Computed values

With HSE06 hybrid DFT, we obtain for the (110) surface of NaLiCl2 (space group P4/mmm) (8.1 Å film) a calculated band gap of 6.55 eV.
With HSE06@PBE, we obtain for the (110) surface plane of zincblende MgSe (film thickness 12.6 Å) a calculated band gap of 3.68 eV. Experiment gives bulk MgSe (zincblende, F-43m) a band gap of 4.0 eV.
Calculations on cubic C (space group Fd-3m, No. 227) with HSE06@PBE yield a calculated band gap of 5.28 eV. In experiments on it, the band gap is 5.45 eV (diamond, 298 K).
With DFT-LDA, we obtain for orthorhombic In3GaPAs3 (space group Pmm2, No. 25) a calculated band gap of 0.00 eV.
With RPBE, we obtain for the (11-20) surface plane of trigonal CoNiCu (space group P3m1, No. 156) (film thickness 4.9 Å) a calculated band gap of 0.00 eV.
Calculations on a sheet of monoclinic BiSb3Te6 (space group Cm, No. 8) (3L) with HSE06 hybrid DFT yield a calculated band gap of 0.51 eV. In the lab, bulk BiSb3Te6 (alloy, R-3m) shows a band gap of 0.17 eV (FTIR absorption edge).
With PW91, we obtain for Si a calculated band gap of 0.63 eV. As measured, Si (Fd-3m) has a band gap of 1.11 eV (298 K).
Calculations on tetragonal BaPbSr2Ti4O12 (space group P4/mmm, No. 123) with GGA-PBE yield a calculated band gap of 1.85 eV.
Calculations on tetragonal CuNiZn2 (space group P4/mmm, No. 123) with GGA-PBEsol yield a calculated band gap of 0.00 eV.
With PBE+D3(BJ), we obtain for SnPb3CGe3 (space group Amm2) a calculated band gap of 0.00 eV.
With PW91, we obtain for the (11-20) surface plane of rhombohedral InAlPSb (space group R3m, No. 160) (film thickness 4.3 Å) a calculated band gap of 1.74 eV.
Calculations on rhombohedral Y3AlN4 (space group R-3m, No. 166) with HSEsol yield a calculated band gap of 1.22 eV.